Computed values

At the DFT (r2SCAN) level, orthorhombic Bi₄Au (Ccce, No. 68) (lattice fixed to that of AuSn₄) shows a density of states within about 0.2 eV of the Fermi level of 0.435 states/eV per atom.
At the r2SCANh level, monoclinic Cu₅In₃O₄ (C2, No. 5) (+2% (001) biaxial strain, out-of-plane dimension fixed) (remark: doubtful) shows a calculated band gap of 0.60 eV.
At the DFT (PBE) level, rhombohedral ZrCe (R-3m, No. 166) ((0001) biaxial strain, ε = +1.5%) shows a volume of 25.9 Å³ per atom.
In experiments on AlF3 (R-3c), the band gap is 11.0 eV (approximate value). At the DFT (PBEsol) level, alpha-AlF₃ (R-3c, No. 167) shows a calculated band gap of 7.70 eV.
According to DFT (PBEsol), orthorhombic Zr₂HfBa₃O₉ (Cmmm, No. 65) (+3% (001) biaxial strain, out-of-plane dimension fixed) has a mean electron effective mass of 0.50 electron masses.
At the DFT (PBE) level, rhombohedral Ga₂Cr₁₅Ho₂B₃ (R-3m, No. 166) shows a volume of 12.9 Å³ per atom.
At the revPBE level, tetragonal RuHfSr₂O₆ (I4/m, No. 87) (+2.4% uniaxial deformation along [110]) shows a net magnetic moment of 0.20 μB per atom.
At the DFT (PBE) level, orthorhombic Ti₂LaKO₆ (Amm2, No. 38) shows a volume of 12.3 Å³ per atom.
Experiment gives CrLiS2 (P-3m1) a volume of 15.57 Å³/atom (diffraction). At the DFT (PBEsol) level, monoclinic CrLiS₂ (C2/m, No. 12) shows a volume of 14.9 Å³ per atom.
According to MACE-MPA-0 (machine-learned potential), orthorhombic MoTaN₂ (Pmm2, No. 25) has a lowest optical phonon at the zone centre (negative if imaginary) of 143.5 cm⁻¹.
At the CHGNet 0.3.0 (machine-learned potential) level, trigonal Cd₂AsCl (P3m1, No. 156) ((0001) biaxial strain, ε = -2.4%) (remark: without LO-TO splitting) shows a highest zone-center phonon frequency of 152 cm⁻¹.
At the PBEsol+D3(BJ) level, Ga5AlN6 (Cm) shows a hole mass (harmonic mean over directions) of 0.440 m_e.
According to hybrid DFT (HSE06), trigonal MgGeNAs (P3m1, No. 156) (lattice fixed to that of MgGeNSb) has a calculated smallest direct gap of 1.463 eV.
According to DFT (PBEsol), monoclinic TiSi₂O₆ (C2, No. 5) has a calculated band gap of 4.30 eV.
According to WC, cubic Pd₃Ge (Pm-3m, No. 221) (remark: doubtful) has a density of states within about 0.2 eV of the Fermi level of 0.279 states/eV per atom.
At the DFT-LDA level, trigonal ZnSiSb₂ (P3m1, No. 156) (remark: doubtful: it includes the strain energy of another functional's geometry) shows a formation energy of 0.16 eV per atom.
According to TPSS, trigonal ReMo (P3m1, No. 156) (at 16 GPa) has a density of states within about 0.2 eV of the Fermi level of 1.078 states/eV per atom and a mean Fermi velocity of 3.879 10⁵ m/s.
According to SevenNet-0 (machine-learned potential), Hf4S5Te3 (Pm) (remark: doubtful: it includes the strain energy of another functional's geometry) has a formation energy of -1.30 eV per atom.
At the HSE06@PBE level, an ultrathin sheet of PbSe (+4.8% in-plane biaxial strain) shows a calculated band gap of 1.88 eV.
According to DFT (PBE), rhombohedral AlInO₃ (R3c, No. 161) has a mean electron effective mass of 0.29 electron masses.
According to SCAN, an ultrathin sheet of C has a mean in-plane Young's modulus of the sheet of 361.6 N/m.
Experimentally, Na2PtO2 (Immm) has a = 3.119, b = 4.585, c = 9.588 Å (diffraction, on the paper's own axes). According to DFT (PBE), Na2PtO2 (Immm) has a lattice constant a of 3.175 Å, a lattice constant b of 4.642 Å, a lattice constant c of 9.582 Å, a density of 6.422 g/cm³, a mean distance to the nearest neighbour of 2.181 Å and a shortest distance from O to its first shell of neighbours of 2.069 Å.
According to PW91, rhombohedral Zn₂AsF (R3m, No. 160) (at 10 GPa) has a calculated band gap of 0.52 eV.
According to DFT (PBEsol), MoIrGe2 (P21) has a formation energy of -0.21 eV per atom.
At the PET-OMAD-S (machine-learned potential) level, orthorhombic Mo₄V (Fmmm, No. 69) (-1.5% uniaxial deformation along [100]) shows an energy relative to the unstrained cell of 3.355 meV/atom and a uniaxial stress, positive in tension of -4.823 GPa.
According to PW91, cubic Al₂Ba (Fd-3m, No. 227) has a lowest optical phonon at the zone centre (negative if imaginary) of 97.84 cm⁻¹.
As measured, AlN (point group 6mm, P63mc) has a density of 3.26 g/cm³. According to DFT (PBE), hexagonal AlN (P-6m2, No. 187) has a density of 3.778 g/cm³, a mean distance to the nearest neighbour of 2.086 Å, a lattice constant a of 2.838 Å, a lattice constant c of 2.583 Å and a shortest distance from Al to another atom of 2.086 Å.
At the CHGNet 0.3.0 (machine-learned potential) level, a sheet of Hf2SSe3 (+1.5% biaxial strain in its plane) shows an energy relative to the unstrained cell of 1.723 meV/atom and a mean in-plane stress, positive in tension of 0.468 N/m.
According to PET-OMAD-S (machine-learned potential), tetragonal Ti₂PbSrO₆ (P4/mmm, No. 123) ((001) biaxial strain, ε = -1.2%) has a volume of 11.7 Å³ per atom.
According to MACE-MPA-0 (machine-learned potential), tetragonal NiCoVSi₆ (I4mm, No. 107) has a formation energy of -0.30 eV per atom.
At the optB88-vdW level, cubic MoTi (Pm-3m, No. 221) shows a formation energy of -0.07 eV per atom.
According to DFT (PBE), orthorhombic Sn₂Ag₃Co₃ (Pmm2, No. 25) ((100) biaxial strain, ε = +2%) has a density of states within about 0.2 eV of the Fermi level of 1.006 states/eV per atom, a spin polarisation near the Fermi level of -66.69 %, an energy relative to the unstrained cell of 3.732 meV/atom and a mean in-plane stress, positive in tension of 1.805 GPa.